compound & symmetry & case & method & remark & highest zone-center phonon frequency [cm-1] & experiment \\
\hline
Ag$_3$CuAu$_2$Sn$_2$ & #38 & - & SevenNet-0 (machine-learned potential) & without LO-TO splitting & 145 & - \\
Pt$_9$Al$_2$Ga & #164 & - & DFT (PBEsol) & without LO-TO splitting & 245 & - \\
MgScIrPt & #216 & - & PET-MAD-S 1.6 (machine-learned potential) & without LO-TO splitting & 307 & - \\
B11 TiCu & - & under biaxial strain of -1.2% in the (100) plane & PET-OMAD-S (machine-learned potential) & without LO-TO splitting & 308 & - \\
KGaO$_2$ (potassium metagallate) & #33 & lattice fixed to that of KAlO$_2$ & MACE-MPA-0+D3(BJ) (machine-learned potential) & without LO-TO splitting & 782 & - \\
Sn$_2$P$_2$Te$_5$ & #164 & - & BEEF-vdW & without LO-TO splitting & 232 & - \\
MoSiGe & P3212 & at 6 GPa & HSE06 hybrid DFT & without LO-TO splitting & 384 & - \\
Y$_2$IrCuC & #123 & - & PET-OMat-S (machine-learned potential) & without LO-TO splitting & 878 & - \\
ZnS (zinc(II) sulfide) & #186 & under uniaxial strain of -0.5% in the [1-100] direction & DFT (PBEsol) & without LO-TO splitting & 340 & unstrained ZnS (F-43m): highest zone-centre phonon = 278 cm⁻¹ (at 16 K, by Raman scattering) \\
SiO$_2$ (silicon dioxide) & #72 & under uniaxial strain of -1.2% in the [100] direction & r2SCAN meta-GGA & without LO-TO splitting & 1232 & unstrained SiO2 (rutile (stishovite), P42/mnm): highest zone-centre phonon = 967 cm⁻¹ (Raman scattering) \\
Au6LiAg & Cmmm & - & MACE-MPA-0 (machine-learned potential) & without LO-TO splitting & 245 & - \\
MgBi$_2$Te$_4$ & #166 & sheared by +1.2% between the [0001] and [1-100] axes & r²SCAN+D3(BJ) & without LO-TO splitting & 216 & - \\
MgZrIrAl & #216 & - & HSE06 hybrid DFT & without LO-TO splitting & 341 & - \\
ordered Cd$_{0.5}$Zn$_{0.5}$Te & #25 & under biaxial strain of +2% in the (001) plane & r2SCAN meta-GGA & without LO-TO splitting & 181 & - \\
ordered Sn$_{0.375}$Ge$_{0.625}$ & #8 & under biaxial strain of +1% in the (001) plane & r2SCAN meta-GGA & without LO-TO splitting & 258 & - \\
Zr$_2$S & #194 & - & DFT-LDA & without LO-TO splitting & 335 & - \\
Sr$_2$H$_4$SeS$_3$ & #8 & - & r²SCAN+D3(BJ) & without LO-TO splitting & 2685 & - \\
Sn$_2$PbSi & #187 & under uniaxial strain of -3% in the [0001] direction & DFT-LDA & without LO-TO splitting & 433 & - \\
MgTe (magnesium telluride) & #160 & - & DFT (PBEsol) & without LO-TO splitting & 270 & - \\
NbFe2 & I4/mmm & - & r2SCAN meta-GGA & without LO-TO splitting & 269 & - \\
ordered Hg$_{0.75}$Zn$_{0.25}$Se & #160 & - & PET-OMat-S (machine-learned potential) & without LO-TO splitting & 199 & - \\
SrTiF$_5$ & #15 & pressurized to 4.5 GPa & r2SCAN meta-GGA & without LO-TO splitting & 602 & - \\
Hg4CdSeTe4 & R3m & - & DFT (PBEsol) & without LO-TO splitting & 160 & - \\
ordered Sr$_{0.5}$Ca$_{0.5}$SO$_4$ & #148 & - & SevenNet-0 (machine-learned potential) & without LO-TO splitting & 1117 & - \\
Ag$_2$AuSn$_2$ & #156 & - & DFT (PBEsol) & without LO-TO splitting & 154 & - \\
Zr$_3$NiO & #63 & (001) biaxial strain, ε$_∥$ = +2%, ε$_⊥$ = 0 & MACE-MPA-0 (machine-learned potential) & without LO-TO splitting & 323 & - \\
Nb$_2$Pt & #140 & - & AM05 & without LO-TO splitting & 269 & - \\
PdCuZn2 & P4/mmm & - & rev-vdW-DF2 & without LO-TO splitting & 217 & - \\
NaLiSn2F6 & R3 & - & DFT (PBEsol) & without LO-TO splitting & 423 & - \\
rock-salt strontia & - & sheared by +2.4% between the [001] and [110] axes & sX-LDA & without LO-TO splitting & 242 & unstrained SrO (Fm-3m): highest zone-centre phonon = 227 cm⁻¹ (infrared dielectric response) \\
Ti$_2$Te & #194 & - & DFT (PBEsol) & without LO-TO splitting & 321 & - \\
Au$_3$NbSe$_3$Te & #160 & - & DFT (PBEsol) & without LO-TO splitting & 270 & - \\